Simulation summary

formula; symmetry; case; method; remark; result; measured
CdMgS4Zn2; P3m1; -2% biaxial strain in the (0001) plane; HSE06; -; calculated lowest direct bandgap 2.624 eV; -
CNTi2; P4/mmm; -; PBE; -; "mean density of states in a window of roughly ±0.2 eV centred on E_F 0.319 states/eV per atom; avg. Fermi velocity v_F 5.933 10⁵ m/s; Hill-averaged shear modulus G_H 199.6 GPa; VRH Young's modulus 479.0 GPa; elastic stiffness constant C11 526.3 GPa; elastic stiffness constant C12 147.4 GPa"; CNTi2 (alloy, Fm-3m): Young's modulus 430 GPa (sound velocity)
C5Ge3Pb5Sn3; P3m1; -; PET-OMAD-S (machine-learned potential); doubtful: it includes the strain energy of another functional's geometry; ΔE_f 0.96 eV per atom; -
KBiCl4; -; sheet; PBEsol; -; "average distance from each atom to its closest neighbor 2.759 Å; distance between the outermost atomic planes 3.005 Å; a-axis length 4.160 Å; average nearest-neighbor distance at the 6-coordinate K site 3.120 Å"; -
C2HfN3Nb4; R3m; at 8 GPa; TPSS; -; mean density of states in a window of roughly ±0.2 eV centred on E_F 0.335 states/eV per atom; -
Al2GaO6Sc; R3; +1.2% biaxial strain in the (10-10) plane; LDA; -; "strain-induced change in total energy 3.044 meV/atom; avg. in-plane stress (+ = tension) 4.635 GPa"; -
Cr2MnPt3Ni2; Cmmm; -; LDA (VWN); not the ground state; "mean density of states in a window of roughly ±0.2 eV centred on E_F 1.497 states/eV per atom; spin polarization P close to the Fermi level 22.20 %; highest spin moment of any atom 2.393 μ_B"; -
hexagonal LiO; P6_3/mmc; +1.5% biaxial strain in the (0001) plane; PBEsol; without LO-TO splitting; highest-frequency Γ mode without LO–TO splitting 827 1/cm; unstrained LiO (P63/mmc): highest zone-centre phonon 790 cm⁻¹ (powder, Raman)
O6Si2Zr; C222; +1.2% biaxial strain in the (001) plane; PBE; -; "strain-induced change in total energy 1.391 meV/atom; avg. in-plane stress (+ = tension) 1.171 GPa"; -
CGeSn2; P-4m2; at 1.5 GPa; r2SCAN; -; volume per atom 21.5 Å³ per atom; -
ordered AlSb0.5As0.5; P-4m2; -; RPBE+D3; -; calculated lowest direct bandgap 0.772 eV; -
ordered CdS0.5Se0.5; P-4m2; -3.6% biaxial strain in the (001) plane, other dimensions held; PBE+rVV10L; -; average electron effective mass 0.09 mₑ; -
rhombohedral RbGeI3; R3m; -; GW (G0W0@PBE); -; calculated band gap E_g 1.47 eV; -
In3PAs2; P3m1; -; PBEsol; -; ΔE_f -0.20 eV per atom; -
GaN8Sc4Y3; Pmmm; -; PET-OMat-S (machine-learned potential); -; bulk modulus B_0 172 GPa; -
CsCl-type AuMg; -; -; r2SCAN; -; "mass density 10.53 g/cm³; average distance from each atom to its closest neighbor 2.830 Å; a-axis length 3.268 Å; average nearest-neighbor distance at the 8-coordinate Mg site 2.830 Å"; a = 3.26 Å (CsCl type)